First-principles data

| formula | symmetry | system | method | calculated bandgap [eV] | observed |
|---|---|---|---|---|---|
| CsCl-type CsBr | - | - | AM05 | 4.37 | band gap = 7.5 eV (mean value) |
| Ca2AlNbO6 | P21/c | - | r2SCANh | 4.93 | - |
| double perovskite Cs2NaFeCl6 | Fm-3m | - | PBE0 | 3.91 | optical gap = 2.48 eV (at 90 K, by optical absorption, on a single crystal) |
| huntite-type YAl₃(BO₃)₄ | - | - | B3LYP | 7.62 | optical gap = 7.5 eV (ultraviolet transmission cutoff) |
| LaCuOS | P4/nmm, No. 129 | using the r²SCAN-relaxed structure | r2SCAN0 | 3.84 | band gap = 3.14 eV (tetragonal, direct) |
| KSb | P21/c | - | revPBE | 0.66 | band gap = 0.9 eV |
| Ag2In2GeSe6 | Cc | on the r2SCAN+rVV10 structure | HLE17 | 1.14 | optical gap = 1.55 eV (single crystal, 300 K, at fixed absorption level 300 cm-1, optical transmission) |
| Cs₂CdGe₃S₈ | P2₁2₁2₁, No. 19 | geometry from r2SCAN plus rVV10 nonlocal correlation | r2SCANh | 3.36 | band gap = 3.38 eV (orthorhombic) |
| NaInO2 | R-3m | on the r2SCAN structure | DFT-HSE06 | 3.59 | band gap = 3.9 eV (rhombohedral delafossite, powder, diffuse reflectance spectroscopy) |
| SrAl₂O₄ | P2₁, No. 4 | using the r²SCAN-relaxed structure | r2SCAN with spin-orbit coupling | 4.92 | band gap = 6.5 eV |
| antifluorite Na₂Te | - | - | revTPSS | 2.29 | - |
| CdP₄ | P2₁/c, No. 14 | using the r²SCAN-relaxed structure | HSE06 with spin-orbit coupling | 1.03 | band gap = 0.91 eV |
| rutile MgF₂ | - | using the r²SCAN-relaxed structure | G0W0 from r2SCAN | 12.49 | optical gap = 11.8 eV (single crystal) |
| rock-salt CaS | Fm-3m | - | DFT-PBE | 2.38 | band gap = 4.4 eV |
| B6P | R-3m | - | HSE06+D3 | 3.29 | band gap = 3.4 eV (rhombohedral, 298 K, indirect) |
| wurtzite ZnO | P63mc | on the r2SCAN structure | PBE0 | 3.21 | band gap = 3.37 eV (powder, 10 K, photoluminescence) |
| SrCu₂O₂ | I4₁/amd, No. 141 | using the r²SCAN-relaxed structure | LAK | 2.24 | band gap = 3.2 eV (p-type) |
| Pd(IO3)2 | Pbca | on the r2SCAN+rVV10 structure | G0W0 from PBE | 2.43 | - |
| BiSeI | Pnma, No. 62 | geometry from r2SCAN plus rVV10 nonlocal correlation | DFT-HSE06 | 2.16 | optical gap = 1.32 eV (light polarised E perpendicular to c) |
| magnetite (Fe3O4) | Fd-3m | - | PBE+U | 0.57 | - |
| vacancy-ordered double perovskite Rb₂SnBr₆ | - | geometry from r2SCAN plus rVV10 nonlocal correlation | LAK | 1.89 | - |
| Pb2MnO4 | P-421c | - | revTPSS | 1.53 | - |
| zircon GdVO₄ | - | - | r2SCAN0 | 5.72 | - |
| BaB6 | Pm-3m | on the HSE06 structure | QSGW with the vertex | 0.71 | - |
| monoclinic Ag₃VO₄ | - | - | PBE0 | 3.06 | - |
| marcasite-type RuSb₂ | - | - | DFT-HSE06 | 0.49 | band gap = 0.3 eV (powder, 300 K, thermal activation of conductivity) |
| EuCdGeSe₄ | Ama2, No. 40 | geometry from r2SCAN plus rVV10 nonlocal correlation | DFT-HSE06 | 1.57 | band gap = 2.25 eV |
| K2SO4 | Pnma | - | DFT-r2SCAN | 6.30 | - |
| GaCl₃ | C2/m, No. 12 | - | DFT-r2SCAN | 4.80 | - |
| alpha-BaZn₂As₂ | - | using the r²SCAN-relaxed structure | DFT-HSE06 | 0.78 | BaZn2As2 (tetragonal ThCr2Si2-type (beta), I4/mmm): band gap = 0.23 eV (ceramic, four-probe dc conductivity) |
| mullite-type Bi₂Ga₄O₉ | - | - | r2SCAN+rVV10, corrected for spin-orbit coupling | 3.19 | band gap = 2.75 eV (powder) |
| Eu₃S₄ | I-43d, No. 220 | - | optB88-vdW | 0.00 | optical gap = 1.7 eV (Th3P4 type, optical absorption edge) |